[r2SCAN+rVV10] Th2ScBi2Se [P-3m1, trigonal]: enthalpy of formation = -1.1 eV atom⁻¹
[r2SCAN+rVV10] Mg3N6Te2 [C2/m, monoclinic]: enthalpy of formation = -0.1 eV atom⁻¹
[r2SCAN] thulium aluminum garnet [Ia-3d, cubic]: enthalpy of formation = -3.6 eV atom⁻¹
[r2SCAN] MnFeNi4Rh2 [I4/mmm, tetragonal]: enthalpy of formation = -0.2 eV atom⁻¹
[r2SCAN] B1 yttrium arsenide: enthalpy of formation = -1.8 eV atom⁻¹; vs measured: formation enthalpy -324 kJ/mol (298 K, thermochemical tables)
[r2SCAN] Ca2CuAu2 [C2/c]: enthalpy of formation = -0.6 eV atom⁻¹
[r2SCAN+rVV10] CsY16Ni14Bi14Te4 [Pm, monoclinic]: enthalpy of formation = -0.9 eV atom⁻¹
[r2SCAN] Li2TiTeO6 [Pnn2]: enthalpy of formation = -2.2 eV atom⁻¹
[r2SCAN] Ga3O4F [Pnnm, orthorhombic]: enthalpy of formation = -2.2 eV atom⁻¹
[r2SCAN+U] lithium metavanadate [P-1, triclinic]: enthalpy of formation = -2.4 eV atom⁻¹
[r2SCAN] Cu2Si7O15 [P21, monoclinic]: enthalpy of formation = -2.7 eV atom⁻¹
[r2SCAN] BeB2O4 [Cc, monoclinic]: enthalpy of formation = -2.7 eV atom⁻¹
[r2SCAN] Tl2Mg2S3 [R-3m, rhombohedral]: enthalpy of formation = -1.1 eV atom⁻¹
[r2SCAN] InAlO3 [P63/mmc, hexagonal]: enthalpy of formation = -2.5 eV atom⁻¹
[r2SCAN] Ta2O4(CO3) [P2/m, monoclinic]: enthalpy of formation = -2.5 eV atom⁻¹
[PBEsol] Sc3ZrTiN5 [I4mm, tetragonal]: enthalpy of formation = -2.0 eV atom⁻¹
[HSE06+D3] YMgNiBi2 [R3m, rhombohedral]: enthalpy of formation = -0.6 eV atom⁻¹
[r2SCAN+rVV10] Ta35AgTe5Se5 [P4, tetragonal]: enthalpy of formation = -0.1 eV atom⁻¹
[r2SCAN] In2Ti4N3 [P-3m1, trigonal]: enthalpy of formation = -1.4 eV atom⁻¹
[HSE06] LaAg2GaSe4 [I222, orthorhombic]: enthalpy of formation = -1.0 eV atom⁻¹
[r2SCAN+rVV10] ThSc3Zr6Pt7Au3Pb7Sn3 [R3m, rhombohedral]: enthalpy of formation = -0.9 eV atom⁻¹
[r2SCAN] Be2GaPN4 [I-4]: enthalpy of formation = -1.0 eV atom⁻¹
[r2SCAN] NiAgCd2 [Fm-3m, cubic]: enthalpy of formation = 0.1 eV atom⁻¹
[r2SCAN] BeCo2O4 [Fd-3m, cubic]: enthalpy of formation = -1.8 eV atom⁻¹
[r2SCAN] K2PtTe2 [Immm, orthorhombic]: enthalpy of formation = -1.0 eV atom⁻¹
[r2SCAN] Nb7Co6Au6Hg2Sn7 [Amm2, orthorhombic]: enthalpy of formation = -0.1 eV atom⁻¹
[r2SCAN+rVV10] Ba3Ag2O4Br2 [I4/mmm, tetragonal]: enthalpy of formation = -2.0 eV atom⁻¹
[r2SCAN] Heusler ScPt2Sn: enthalpy of formation = -0.9 eV atom⁻¹
[r2SCAN] TaMo13As [P4/nmm, tetragonal]: enthalpy of formation = 0.0 eV atom⁻¹
[r2SCAN+rVV10] NaIn7Sb7 [P-3m1]: enthalpy of formation = -0.2 eV atom⁻¹
[r2SCAN] Sc7Pd40Sn8Si [I4/mmm]: enthalpy of formation = -0.7 eV atom⁻¹
[r2SCAN] Co3BeGe2 [Amm2, orthorhombic]: enthalpy of formation = 0.0 eV atom⁻¹